First-principles data

PBEsol on HSE06 bands with spin–orbit coupling predicts that GeC in #166 ((0001) in-plane biaxial strain of -2.4%) has an electron mobility at 300 K (mean over directions) of 589.3 cm²/(V s) and an electron mobility at 300 K (in the strained plane, on average) of 503.0 cm²/(V s).
PBEsol on HSE06 bands with spin–orbit coupling gives Al2PAs in #115 an electron mobility at 300 K (mean over directions) of 637.0 cm²/(V s), an electron mobility at 300 K (in the basal plane) of 534.2 cm²/(V s), an electron mobility at 300 K (along c) of 842.8 cm²/(V s), an electron mobility at 300 K (in the strained plane, on average) of 534.2 cm²/(V s), an electron mobility at 300 K (normal to the strained plane) of 842.8 cm²/(V s) and a hole mobility at 300 K (mean over directions) of 149.6 cm²/(V s).
PBEsol on HSE06 bands with spin–orbit coupling predicts that 2H-SiC in #186 has an electron mobility at 300 K (mean over directions) of 1583 cm²/(V s), an electron mobility at 300 K (in the basal plane) of 1309 cm²/(V s), an electron mobility at 300 K (along c) of 2130 cm²/(V s), an electron mobility at 300 K (in the strained plane, on average) of 1309 cm²/(V s), an electron mobility at 300 K (normal to the strained plane) of 2130 cm²/(V s) and a hole mobility at 300 K (mean over directions) of 134.5 cm²/(V s). Experimentally, SiC (4H) has a hole mobility of 120 cm²/(V s) (298 K, low field, doping below 1e15 cm-3). Experimentally, SiC (4H, P63mc) has an electron mobility of 1000 cm²/(V s) (298 K, undoped), an electron mobility of 1000 cm²/(V s) (in the basal plane) and an electron mobility of 0.1 m²/(V s) (along c).
PBEsol on HSE06 bands with spin–orbit coupling predicts that antifluorite Na2S in #225 ((110) in-plane biaxial strain of -3%) has an electron mobility at 300 K (mean over directions) of 95.59 cm²/(V s), an electron mobility at 300 K (in the strained plane, on average) of 95.83 cm²/(V s) and an electron mobility at 300 K (normal to the strained plane) of 95.11 cm²/(V s).
PBEsol on HSE06 bands with spin–orbit coupling predicts that zincblende BeSe (P = 20 GPa) has an electron mobility at 300 K (mean over directions) of 1443 cm²/(V s) and a hole mobility at 300 K (mean over directions) of 655.4 cm²/(V s).
PBEsol on HSE06 bands with spin–orbit coupling gives GaSb ((110) in-plane biaxial strain of -1%) an electron mobility at 300 K (mean over directions) of 3315 cm²/(V s), an electron mobility at 300 K (in the strained plane, on average) of 3014 cm²/(V s), an electron mobility at 300 K (normal to the strained plane) of 3919 cm²/(V s), a hole mobility at 300 K (mean over directions) of 1872 cm²/(V s), a hole mobility at 300 K (in the strained plane, on average) of 2400 cm²/(V s) and a hole mobility at 300 K (normal to the strained plane) of 816.4 cm²/(V s). When GaSb (zincblende, F-43m) is measured, the hole mobility is 880 cm²/(V s) (1e+17 carriers per cm³, 300 K, approximate, doping about 1e17 cm-3). When unstrained GaSb (zinc blende, F-43m) is measured, the electron mobility is 0.5 m²/(V s) (298 K).
PBEsol on HSE06 bands with spin–orbit coupling predicts that CdTe ((001) in-plane biaxial strain of +1.2%) has an electron mobility at 300 K (mean over directions) of 1292 cm²/(V s), an electron mobility at 300 K (in the strained plane, on average) of 1288 cm²/(V s), an electron mobility at 300 K (normal to the strained plane) of 1300 cm²/(V s), a hole mobility at 300 K (mean over directions) of 117.0 cm²/(V s), a hole mobility at 300 K (in the strained plane, on average) of 103.7 cm²/(V s) and a hole mobility at 300 K (normal to the strained plane) of 143.8 cm²/(V s). Experimentally, CdTe (F-43m) has an electron mobility of 1050 cm²/(V s) (300 K, undoped) and a hole mobility of 100 cm²/(V s) (300 K, undoped).
PBEsol on HSE06 bands with spin–orbit coupling gives tetragonal PtS an electron mobility at 300 K (mean over directions) of 388.1 cm²/(V s), an electron mobility at 300 K (in the basal plane) of 262.5 cm²/(V s), an electron mobility at 300 K (along c) of 639.3 cm²/(V s), an electron mobility at 300 K (in the strained plane, on average) of 262.5 cm²/(V s) and an electron mobility at 300 K (normal to the strained plane) of 639.3 cm²/(V s).
PBEsol on HSE06 bands with spin–orbit coupling gives AlBN2 in #160 an electron mobility at 300 K (mean over directions) of 268.1 cm²/(V s), an electron mobility at 300 K (in the basal plane) of 219.1 cm²/(V s), an electron mobility at 300 K (along c) of 366.1 cm²/(V s), an electron mobility at 300 K (in the strained plane, on average) of 219.1 cm²/(V s), an electron mobility at 300 K (normal to the strained plane) of 366.1 cm²/(V s) and a hole mobility at 300 K (mean over directions) of 38.45 cm²/(V s).
PBEsol on HSE06 bands with spin–orbit coupling predicts that ZnSiN2 in #166 ((0001) in-plane biaxial strain of -0.8%) has an electron mobility at 300 K (mean over directions) of 137.9 cm²/(V s), an electron mobility at 300 K (in the strained plane, on average) of 131.0 cm²/(V s) and an electron mobility at 300 K (normal to the strained plane) of 151.8 cm²/(V s).
PBEsol on HSE06 bands with spin–orbit coupling gives GaAlN2 in #160 (ε_[1-100] = +0.5%, uniaxial) an electron mobility at 300 K (mean over directions) of 1358 cm²/(V s), an electron mobility at 300 K (along the stress) of 1350 cm²/(V s), an electron mobility at 300 K (across the stress, on average) of 1362 cm²/(V s), a hole mobility at 300 K (mean over directions) of 69.95 cm²/(V s), a hole mobility at 300 K (along the stress) of 61.28 cm²/(V s) and a hole mobility at 300 K (across the stress, on average) of 74.28 cm²/(V s). Experimentally, Al0.5Ga0.5N (alloy, P63mc) has an electron mobility of 33.6 cm²/(V s) (film, doped, 1.4e+18 carriers per cm³, 295 K, Hall mobility, van der Pauw Hall effect). Experimentally, Al0.5Ga0.5N (alloy, wurtzite, P63mc) has a hole mobility of 2.7 cm²/(V s) (film, 2.2e+17 carriers per cm³, p-type, Mg-doped, on AlN/sapphire template).
PBEsol on HSE06 bands with spin–orbit coupling predicts that B2PSb in #160 ((0001) in-plane biaxial strain of +3%) has an electron mobility at 300 K (mean over directions) of 275.0 cm²/(V s), an electron mobility at 300 K (in the strained plane, on average) of 323.2 cm²/(V s) and an electron mobility at 300 K (normal to the strained plane) of 178.5 cm²/(V s).
PBEsol on HSE06 bands with spin–orbit coupling predicts that zincblende ZnS in #216 ((001) in-plane biaxial strain of +1%) has an electron mobility at 300 K (mean over directions) of 448.7 cm²/(V s), an electron mobility at 300 K (in the strained plane, on average) of 448.4 cm²/(V s), an electron mobility at 300 K (normal to the strained plane) of 449.3 cm²/(V s), a hole mobility at 300 K (mean over directions) of 55.18 cm²/(V s), a hole mobility at 300 K (in the strained plane, on average) of 50.84 cm²/(V s) and a hole mobility at 300 K (normal to the strained plane) of 63.86 cm²/(V s). Experimentally, unstrained ZnS (sphalerite, F-43m) has an electron mobility of 180 cm²/(V s) (298 K). Experimentally, unstrained ZnS (β, zincblende, F-43m) has a hole mobility of 10 cm²/(V s).
PBEsol on HSE06 bands with spin–orbit coupling gives ScAlN2 in #115 (remark: doubtful) an electron mobility at 300 K (mean over directions) of 280.0 cm²/(V s), an electron mobility at 300 K (in the basal plane) of 298.0 cm²/(V s) and an electron mobility at 300 K (along c) of 244.0 cm²/(V s).
PBEsol on HSE06 bands with spin–orbit coupling predicts that wurtzite AlN in P63mc (at 1.5 GPa) has an electron mobility at 300 K (mean over directions) of 776.3 cm²/(V s), an electron mobility at 300 K (in the basal plane) of 899.9 cm²/(V s), an electron mobility at 300 K (along c) of 529.1 cm²/(V s), a hole mobility at 300 K (mean over directions) of 68.00 cm²/(V s), a hole mobility at 300 K (in the basal plane) of 26.84 cm²/(V s) and a hole mobility at 300 K (along c) of 150.3 cm²/(V s). Experimentally, AlN (P63mc) at ambient pressure has an electron mobility of 426 cm²/(V s) and a hole mobility of 14 cm²/(V s) (298 K). Experimentally, AlN (wurtzite, P63mc) at ambient pressure has a hole mobility of 14 cm²/(V s) (300 K, intrinsic) and a hole mobility of 14 cm²/(V s) (highest value).
PBEsol on HSE06 bands with spin–orbit coupling predicts that antifluorite Li2Te in Fm-3m (at 4.5 GPa) has an electron mobility at 300 K (mean over directions) of 232.2 cm²/(V s) and a hole mobility at 300 K (mean over directions) of 99.84 cm²/(V s).
PBEsol on HSE06 bands with spin–orbit coupling predicts that ZnTe ((001) in-plane biaxial strain of +0.5%) has an electron mobility at 300 K (mean over directions) of 1425 cm²/(V s), an electron mobility at 300 K (in the strained plane, on average) of 1427 cm²/(V s), an electron mobility at 300 K (normal to the strained plane) of 1422 cm²/(V s), a hole mobility at 300 K (mean over directions) of 169.5 cm²/(V s), a hole mobility at 300 K (in the strained plane, on average) of 162.4 cm²/(V s) and a hole mobility at 300 K (normal to the strained plane) of 183.8 cm²/(V s). Experiment gives ZnTe (F-43m) a hole mobility of 0.01 m²/(V s) (300 K, p-type). Experiment gives unstrained ZnTe (F-43m) an electron mobility of 340 cm²/(V s) (298 K).
PBEsol on HSE06 bands with spin–orbit coupling gives Li3As in #225 an electron mobility at 300 K (mean over directions) of 105.8 cm²/(V s) and a hole mobility at 300 K (mean over directions) of 53.32 cm²/(V s).
PBEsol on HSE06 bands with spin–orbit coupling predicts that Sc2AlN3 in #164 has an electron mobility at 300 K (mean over directions) of 584.9 cm²/(V s), an electron mobility at 300 K (in the basal plane) of 589.8 cm²/(V s), an electron mobility at 300 K (along c) of 575.0 cm²/(V s), a hole mobility at 300 K (mean over directions) of 385.1 cm²/(V s), a hole mobility at 300 K (in the basal plane) of 251.8 cm²/(V s) and a hole mobility at 300 K (along c) of 651.6 cm²/(V s).
PBEsol on HSE06 bands with spin–orbit coupling predicts that GaAs ((001) in-plane biaxial strain of +1.5%) has an electron mobility at 300 K (mean over directions) of 10050 cm²/(V s), an electron mobility at 300 K (in the strained plane, on average) of 9797 cm²/(V s), an electron mobility at 300 K (normal to the strained plane) of 10550 cm²/(V s), a hole mobility at 300 K (mean over directions) of 797.5 cm²/(V s), a hole mobility at 300 K (in the strained plane, on average) of 578.1 cm²/(V s) and a hole mobility at 300 K (normal to the strained plane) of 1236 cm²/(V s). Experiment gives unstrained GaAs (F-43m) an electron mobility of 8500 cm²/(V s) (300 K, handbook's upper value for pure samples) and a hole mobility of 400 cm²/(V s) (bulk).
PBEsol on HSE06 bands with spin–orbit coupling gives AlSb in F-43m (at 4 GPa) an electron mobility at 300 K (mean over directions) of 370.7 cm²/(V s) and a hole mobility at 300 K (mean over directions) of 519.7 cm²/(V s). Measurements on AlSb (cubic, F-43m) at ambient pressure find an electron mobility of 200 cm²/(V s) (300 K) and a hole mobility of 420 cm²/(V s) (300 K).
PBEsol on HSE06 bands with spin–orbit coupling predicts that MgO has an electron mobility at 300 K (mean over directions) of 291.6 cm²/(V s), an electron mobility at 300 K (in the strained plane, on average) of 291.6 cm²/(V s) and an electron mobility at 300 K (normal to the strained plane) of 291.6 cm²/(V s). Experimentally, MgO (Fm-3m) has an electron mobility of 10 cm²/(V s).
PBEsol on HSE06 bands with spin–orbit coupling predicts that cubic BP has an electron mobility at 300 K (mean over directions) of 1388 cm²/(V s), an electron mobility at 300 K (along the stress) of 1388 cm²/(V s), an electron mobility at 300 K (across the stress, on average) of 1388 cm²/(V s), a hole mobility at 300 K (mean over directions) of 1014 cm²/(V s), a hole mobility at 300 K (along the stress) of 1014 cm²/(V s) and a hole mobility at 300 K (across the stress, on average) of 1014 cm²/(V s). In experiments on BP (F-43m), the electron mobility is 40 cm²/(V s) (300 K) and the hole mobility is 70 cm²/(V s) (sphalerite, low-temperature, 298 K).
PBEsol on HSE06 bands with spin–orbit coupling predicts that rock-salt MgSe in Fm-3m has an electron mobility at 300 K (mean over directions) of 147.6 cm²/(V s) and a hole mobility at 300 K (mean over directions) of 23.92 cm²/(V s).
PBEsol on HSE06 bands with spin–orbit coupling gives zinc-blende AlAs in F-43m an electron mobility at 300 K (mean over directions) of 461.8 cm²/(V s), an electron mobility at 300 K (along the stress) of 461.8 cm²/(V s), an electron mobility at 300 K (across the stress, on average) of 461.8 cm²/(V s), a hole mobility at 300 K (mean over directions) of 188.1 cm²/(V s), a hole mobility at 300 K (along the stress) of 188.1 cm²/(V s) and a hole mobility at 300 K (across the stress, on average) of 188.1 cm²/(V s). In the lab, it shows an electron mobility of 280 cm²/(V s) (zincblende, 300 K) and a hole mobility of 100 cm²/(V s) (zincblende).
PBEsol on HSE06 bands with spin–orbit coupling gives Ge an electron mobility at 300 K (mean over directions) of 3272 cm²/(V s), an electron mobility at 300 K (in the strained plane, on average) of 3272 cm²/(V s), an electron mobility at 300 K (normal to the strained plane) of 3272 cm²/(V s), a hole mobility at 300 K (mean over directions) of 1832 cm²/(V s), a hole mobility at 300 K (in the strained plane, on average) of 1832 cm²/(V s) and a hole mobility at 300 K (normal to the strained plane) of 1832 cm²/(V s). In experiments on Ge (Fd-3m), the electron mobility is 3900 cm²/(V s) (low field) and the hole mobility is 1900 cm²/(V s) (bulk).
PBEsol on HSE06 bands with spin–orbit coupling predicts that NaInSe2 in #166 has an electron mobility at 300 K (mean over directions) of 80.39 cm²/(V s), an electron mobility at 300 K (in the basal plane) of 88.28 cm²/(V s), an electron mobility at 300 K (along c) of 64.60 cm²/(V s), an electron mobility at 300 K (in the strained plane, on average) of 88.28 cm²/(V s), an electron mobility at 300 K (normal to the strained plane) of 64.60 cm²/(V s) and a hole mobility at 300 K (mean over directions) of 10.96 cm²/(V s).
PBEsol on HSE06 bands with spin–orbit coupling predicts that AlBAs2 in #160 ((0001) in-plane biaxial strain of -0.75%) has an electron mobility at 300 K (mean over directions) of 391.6 cm²/(V s), an electron mobility at 300 K (in the strained plane, on average) of 342.4 cm²/(V s), an electron mobility at 300 K (normal to the strained plane) of 490.0 cm²/(V s), a hole mobility at 300 K (mean over directions) of 655.5 cm²/(V s), a hole mobility at 300 K (in the strained plane, on average) of 888.6 cm²/(V s) and a hole mobility at 300 K (normal to the strained plane) of 189.4 cm²/(V s).
PBEsol on HSE06 bands with spin–orbit coupling predicts that BN in #216 has an electron mobility at 300 K (mean over directions) of 1056 cm²/(V s) and a hole mobility at 300 K (mean over directions) of 319.3 cm²/(V s). In experiments on it, the electron mobility is 200 cm²/(V s) (zincblende, n-type, highest achieved, donor density 6e16 cm-3) and the hole mobility is 500 cm²/(V s) (cubic, 5e+18 carriers per cm³, Hall mobility, p-type).
PBEsol on HSE06 bands with spin–orbit coupling predicts that Ca3BN3 in #123 ((001) in-plane biaxial strain of -2.4%) has an electron mobility at 300 K (mean over directions) of 116.7 cm²/(V s), an electron mobility at 300 K (in the strained plane, on average) of 107.2 cm²/(V s) and an electron mobility at 300 K (normal to the strained plane) of 135.6 cm²/(V s).
PBEsol on HSE06 bands with spin–orbit coupling predicts that rocksalt CaTe ((001) in-plane biaxial strain of +1%) has an electron mobility at 300 K (mean over directions) of 85.78 cm²/(V s), an electron mobility at 300 K (in the strained plane, on average) of 86.14 cm²/(V s), an electron mobility at 300 K (normal to the strained plane) of 85.06 cm²/(V s), a hole mobility at 300 K (mean over directions) of 70.06 cm²/(V s), a hole mobility at 300 K (in the strained plane, on average) of 69.28 cm²/(V s) and a hole mobility at 300 K (normal to the strained plane) of 71.62 cm²/(V s).
PBEsol on HSE06 bands with spin–orbit coupling gives KYS2 in #166 an electron mobility at 300 K (mean over directions) of 35.26 cm²/(V s), an electron mobility at 300 K (in the basal plane) of 38.83 cm²/(V s) and an electron mobility at 300 K (along c) of 28.11 cm²/(V s).